DFT results

With Boltzmann equation in r2SCAN+rVV10, we obtain for rutile GeO2 (temperature: 300) a BTE-calculated mean phonon thermal conductivity κ_ph at 300 K using the r²SCAN functional of 49.58 W/mK, a lattice thermal conductivity along the least conductive direction at 300 K (dispersion-corrected r2SCAN) of 41.9 W/mK, a r2SCAN Boltzmann-transport lattice thermal conductivity anisotropy (highest/lowest direction) at 300 K of 1.55, a mean phonon Γ/ω at 300 K (r2SCAN BTE) of 0.80 % and a fraction of the phonon thermal conductivity carried by interband tunneling at 300 K (r2SCAN BTE) of 1.00 %. Experimentally, GeO2 (P42/mnm) has a thermal conductivity of 52.9 W/(m K) (film, 1100 nm, along c, 300 K, time-domain thermoreflectance).

With r2SCAN+U, we obtain for SmBiAl2Mo2O12 (P-3) a calculated density of 6.06 g/cm^3 and a ΔE vs. competing phases of 75 meV/atom.

With r2SCAN+rVV10, we obtain for Pb2Ag2Te3 (#166) a calculated density of 8.08 g/cm^3 and an atomisation energy per atom of 3.16 eV per atom.

Calculations on AgRb2I (#123) with DD-r2SCANH with spin-orbit coupling yield a DD-r2SCANH minimum direct gap minus fundamental gap of 0.27 eV.

Calculations on BeZr4B3N2 (#160) with DFT (r2SCAN) yield an electrical resistivity of a square nanowire 8 nm wide at 300 K (r2SCAN) of 28.0 μΩ cm.

Calculations on BS (#12) (temperature: 300) with Boltzmann equation in the hybrid HSE06+D3 yield a direction-averaged lattice thermal conductivity κ_lat at 300 K from the HSE06 phonon BTE of 121.39 W/mK, a smallest principal value of the HSE06 BTE lattice thermal conductivity tensor at 300 K of 6.23 W/mK, a ratio of maximum to minimum directional lattice thermal conductivity at 300 K from the Boltzmann transport equation with HSE06 of 39.43, an average phonon broadening relative to mode frequency at 300 K from the BTE with the HSE06 hybrid functional of 0.23 % and a fractional contribution of the wave-like channel to κ_ph at T = 300 K (BTE, HSE06 force constants) of 0.10 %.

With DFT (r2SCAN), we obtain for TiZrSc2Y2Ca2O12 (#7) an ε(0) of 32.1.

Calculations on LaCaH3F2 (#115) with DFT (PBEsol) yield a net spin moment of 0.00 μB/atom.